Compound	Space group	Case	Method	Remark	Result	measured
c-BP	-	H_i	the study of a defect in HSE06 (with r2SCAN+rVV10's lattice and size correction)	-	HSE06 donor charge transition level below the conduction band minimum 0.77 eV; min(ET − EV, EC − ET) for the deepest defect level in HSE06 0.77 eV	-
In3SbTe4	No. 166	-	r2SCAN+rVV10	-	ΔHf -0.29 eV atom⁻¹	-
Fe4AlSi3 (iron aluminum silicide)	No. 123	-	DFT-r2SCAN	-	rigidity modulus 166 GPa; elastic modulus (E) 410 GPa	-
Ba2PdO3 (barium palladium oxide)	No. 71	-	DFT-HSE06	-	V/N 17.4 Å³ per atom	volume 17.39 Å³/atom (diffraction)
CsZr28Se30 (cesium zirconium selenide)	No. 25	-	DFT-r2SCAN	-	ΔHf -1.55 eV atom⁻¹	-
ilmenite-type ZnTiO3	-	-	r2SCAN+U+rVV10	-	computed energy gap 3.57 eV	band gap 3.1 eV
TiTa2C3	Immm	(010) surface	DFT-r2SCAN	-	E_vac − EF 3.52 eV	-
Ca2FeCr2TiO8	Pmn21	-	DFT-r2SCAN	-	V/N 10.5 Å³ per atom	-
Lu2YScC3	P2221	-	r2SCAN+rVV10	-	bulk elastic modulus 94 GPa	-
Ag6GaGe9As12	I-4	-	DFT-r2SCAN	-	volumetric mass density 6.11 g cm⁻³; energy relative to competing phases 39 meV atom⁻¹; energy of cohesion 3.23 eV atom⁻¹; N(EF) 0.14 per eV per atom	-
chalcopyrite MgSiAs2	I-42d	-	HSE06 with spin-orbit coupling	-	spin splitting at the bottom of the conduction band with the HSE06 hybrid functional 0.000 meV; linear spin-splitting coefficient at the conduction band minimum (HSE06) 0.01 eV Å; relative weight of the Rashba component in the HSE06 conduction-band-edge spin texture 0.00 %; valley splitting Δv of the valence band edge at the HSE06 level 0.000 meV; HSE06+SOC band gap indirectness (E_dir − Eg) 0.00 eV	-
CoGa2S4 (cobalt gallium sulfide)	No. 82	-	r2SCAN+rVV10	-	rigidity modulus 32 GPa; elastic modulus (E) 80 GPa	-
stannite Cu2ZnSiTe4	-	-	DFT-HSE06	-	computed energy gap 1.12 eV	band gap 1.47 eV (tetragonal)
Ca5Ga6O14 (calcium gallium oxide)	No. 36	-	DFT-r2SCAN	-	ΔHf -2.59 eV atom⁻¹	-
CaCo3O6 (calcium cobalt oxide)	No. 63	(310) face	DFT-r2SCAN	on (310), next to Co and O	r2SCAN energy of H2 fragments coadsorbed on neighboring sites -1.07 eV	-
Ti9Si12Se2S	No. 44	-	DFT-r2SCAN	-	average surface energy of the equilibrium crystal shape 0.60 J/m^2; area fraction of the dominant facet family in the Wulff shape 73 %; Wulff shape flatness 5.49; elongation of the equilibrium morphology 1.03; Wadell sphericity of the Wulff polyhedron 0.59; E_form (5 nm NP) -0.644 eV atom⁻¹	-